Within PBEsol, Sr2SnTiO6 in P4/mmm is found to have an average volume per atom of 12.6 A^3/atom.
calcite-type indium borate in R-3c was studied in PBE, where its average volume per atom equals 10.9 A^3/atom. When it is measured, the volume is 10.36 Å³/atom (296 K, diffraction).